Calculated properties

At the PET-OMAD-S (machine-learned potential) level, B1 CdO (-1.5% (110) biaxial strain) shows a mean atomic volume of 12.8 Å³/atom. In experiments on unstrained CdO (Fm-3m), the volume is 12.95 Å³/atom (diffraction).
According to r2SCAN meta-GGA, Pb7SnS8 (Fm-3m) has a mean atomic volume of 26.4 Å³/atom.
At the HSE06 hybrid DFT level, Ca3VO4 (P2/c) shows a mean atomic volume of 12.7 Å³/atom.
At the SOGGA level, Mg2WPt3 (P4/mmm) shows a mean atomic volume of 15.2 Å³/atom.
According to optB88-vdW, Zn4OTe3 (P-43m) (+3% (001) biaxial strain) has a mean atomic volume of 24.9 Å³/atom.
At the PET-MAD-S 1.6 (machine-learned potential) level, BaNiPF (P4/nmm) (+0.8% (001) biaxial strain) shows a mean atomic volume of 18.9 Å³/atom.
At the MACE-MPA-0 (machine-learned potential) level, WCuIrRh (F222) shows a mean atomic volume of 14.0 Å³/atom.
At the r2SCAN meta-GGA level, ordered BeS0.5Se0.5 (I-42d) shows a mean atomic volume of 15.8 Å³/atom.
According to r2SCAN meta-GGA, CsRbNa2Se2 (P4mm) has a mean atomic volume of 32.5 Å³/atom.
At the BLYP level, SrNiZnGe2 (I4mm) shows a mean atomic volume of 21.0 Å³/atom.
According to r2SCAN meta-GGA, ordered Sn0.5Ge0.25Si0.25 (R3m) has a mean atomic volume of 28.1 Å³/atom.
At the r2SCAN meta-GGA level, Hg2SnGeAs4 (I-4) shows a mean atomic volume of 26.9 Å³/atom.
At the MS-B86bl level, BaMgIn3 (I4mm) shows a mean atomic volume of 30.0 Å³/atom.
At the HISS level, HgCdSSe (P63mc) shows a mean atomic volume of 26.9 Å³/atom.
According to r2SCAN meta-GGA, omega-Nb (P6/mmm) has a mean atomic volume of 18.4 Å³/atom. Experiment gives Nb (Im-3m) a volume of 18.56 Å³/atom (diffraction).
According to HSE06 hybrid DFT, CsTlSe (P4/nmm) has a mean atomic volume of 39.5 Å³/atom.